GFN1-xTB (tight binding) run on rock-salt gallium mononitride (Fm-3m) finished: volume per atom = 11 Å^3/atom; vs experiment: GaN (P63mc): volume = 11.52 Å³/atom (diffraction)
PET-OMat-S+D3(BJ) (machine-learned potential) run on AgAlSeS (I212121) finished: volume per atom = 22 Å^3/atom
GGA-PBEsol run on Rh3Si2 (P-3m1), +1% biaxial strain in the (0001) plane finished: volume per atom = 14 Å^3/atom
GGA-PBE run on RuCoPdNi (Pmmm), +1.5% isotropic strain within the (001) plane finished: volume per atom = 13 Å^3/atom
GGA-PBE run on Si3Ge3N8 (Pm), +2.4% biaxial strain in the (001) plane finished: volume per atom = 12 Å^3/atom
MACE-MPA-0+D3(BJ) (machine-learned potential) run on niobium oxydiiodide (C2), uniaxial strain ε = -3% along [001] finished: volume per atom = 27 Å^3/atom
GGA-PBE run on wurtzite SiGe (P63mc), -2.4% uniaxial strain along [0001] finished: volume per atom = 22 Å^3/atom
GFN1-xTB (tight binding) run on In5GaN6 (Cm), uniaxial strain ε = -0.8% along [001] finished: volume per atom = 16 Å^3/atom
SevenNet-l3i5 (machine-learned potential) run on MnP-type nickel monosilicide (Pnma), -1% isotropic strain within the (001) plane finished: volume per atom = 12 Å^3/atom; vs experiment: unstrained NiSi (Pnma): volume = 12.15 Å³/atom (diffraction)
PET-OMAD-S+D3(BJ) (machine-learned potential) run on Al3B3N4As2 (P3m1), P = 4.5 GPa finished: volume per atom = 11 Å^3/atom
PET-OMat-S (machine-learned potential) run on K2NiF4-type Sr2HfO4 finished: volume per atom = 15 Å^3/atom
PET-OMat-S+D3(BJ) (machine-learned potential) run on AlBP2 (P-6m2) finished: volume per atom = 19 Å^3/atom
PW91 run on ScNb2 (P63/mmc) finished: volume per atom = 19 Å^3/atom
GGA-PBE run on Sr3AsBi (Pm-3m), P = 1.5 GPa finished: volume per atom = 39 Å^3/atom
PET-OMat-S (machine-learned potential) run on α-caesium lead bromide, P = 0.5 GPa finished: volume per atom = 42 Å^3/atom; vs experiment: CsPbBr3 (Pm-3m) at ambient pressure: volume = 40.45 Å³/atom (diffraction)
MACE-MPA-0 (machine-learned potential) run on ordered Ga0.6Al0.4Sb (R3m) finished: volume per atom = 30 Å^3/atom
r²SCAN run on Nb3W3C4 (P4mm), P = 2.5 GPa finished: volume per atom = 12 Å^3/atom
DFT-LDA run on B1 muriate of potash finished: volume per atom = 28 Å^3/atom; vs experiment: volume = 31.15 Å³/atom (diffraction)
GFN1-xTB (tight binding) run on WZ aluminium arsenide, +3.6% isotropic strain within the (10-10) plane finished: volume per atom = 23 Å^3/atom; vs experiment: unstrained AlAs (F-43m): volume = 22.67 Å³/atom (diffraction)
GGA-PBE run on Ta2Nb2TiWN6 (P-6) finished: volume per atom = 11 Å^3/atom
r2SCAN+D3(BJ) run on CeOSe (F-43m) finished: volume per atom = 21 Å^3/atom
DFT-LDA run on TaReSe3Te (P3m1) finished: volume per atom = 20 Å^3/atom
CHGNet 0.3.0+D3(BJ) (machine-learned potential) run on AlIn2Ga3As6 (P31m) finished: volume per atom = 25 Å^3/atom
SCAN run on B2 IrAl (Pm-3m) finished: volume per atom = 13 Å^3/atom